Computed values

C8H5NiS5 in P21, at 1.5 GPa; rVV10; V/N: 12.8 Å^3/atom [experimental value: C8H5NiS5 (P21) at ambient pressure: volume 14.36 Å³/atom (293 K, diffraction)]
ScTa2Sn4 in I4/mmm; PBEsol; V/N: 21.3 Å^3/atom
uranium monoantimonide in #194, started as wurtzite; PBEsol; V/N: 36.1 Å^3/atom [experimental value: USb (Fm-3m): volume 29.45 Å³/atom (diffraction)]
V$_3$Cr$_4$ in #148; r2SCAN; V/N: 12.0 Å^3/atom
ZrTi$_2$N$_3$ in #139, -0.75% uniaxial strain along [110]; PBEsol; V/N: 10.2 Å^3/atom
Na$_2$AuGaF$_6$ in #12, +0.5% biaxial strain in the (100) plane; r2SCAN; V/N: 14.1 Å^3/atom
Pb$_2$Mo$_2$NO$_5$ in #123; HSE06; V/N: 12.5 Å^3/atom
Sn$_2$PtS$_3$Se$_3$ in #156, at 1.5 GPa; CHGNet 0.3.0+D3(BJ) (machine-learned potential) (remark: doubtful: it relaxed to a cell whose proportions differ from the given one's by over 8%); V/N: 20.9 Å^3/atom
CoPt$_2$Ni$_8$ in #12; SevenNet-0 (machine-learned potential); V/N: 11.7 Å^3/atom
ordered PdGe$_{1.5}$Si$_{0.5}$ in #39; r2SCAN; V/N: 16.9 Å^3/atom
CuHfN$_2$ in #141; PBEsol; V/N: 11.3 Å^3/atom
FeCu$_2$Al$_4$ in #166, R-3m order with 50% unlike pairs; r2SCAN; V/N: 13.5 Å^3/atom
ZnGeTe$_2$ in #123; PBEsol; V/N: 24.0 Å^3/atom
LuTi$_3$N$_4$ in #194; MACE-MPA-0 (machine-learned potential); V/N: 10.4 Å^3/atom
monoclinic Cu$_2$SiS$_3$; HSE06; V/N: 17.8 Å^3/atom
Mn$_6$CAs$_2$ in #162, at 10 GPa; HSE06 (remark: doubtful); V/N: 14.6 Å^3/atom
PtNb$_2$Se$_6$ in #12; r2SCAN+D3(BJ); V/N: 22.0 Å^3/atom
Ca$_2$MgNi$_4$Ga$_3$ in #115; SevenNet-0 (machine-learned potential); V/N: 17.2 Å^3/atom
Sc$_3$Cu in #221; PBEsol; V/N: 19.6 Å^3/atom
Cu$_8$Ti$_3$ in #12; PBEsol; V/N: 12.6 Å^3/atom
RbNaRhF$_6$ in #149; HISS; V/N: 18.4 Å^3/atom
ordered Pb$_2$ZnSe$_{2.5}$Te$_{0.5}$ in #164; vdW-DF3-opt2; V/N: 26.3 Å^3/atom
RhBiSe in #198, +1% biaxial strain in the (111) plane; HSE06; V/N: 21.0 Å^3/atom
Ni$_3$Pt$_5$Si$_4$ in #121, I-42m order with 75% unlike pairs; PET-OMat-S (machine-learned potential); V/N: 14.6 Å^3/atom